γ-lithium aluminate / DFT (PBE) (remark: doubtful: it includes the strain energy of another functional's geometry) / E_form: -2.68 eV atom⁻¹; vs experiment: formation enthalpy -1190 kJ/mol (298 K, Kubaschewski's thermochemical tables)
ordered Sc0.5In0.5N (R-3m, rhombohedral) / DFT-LDA (remark: doubtful: it includes the strain energy of another functional's geometry) / E_form: -1.18 eV atom⁻¹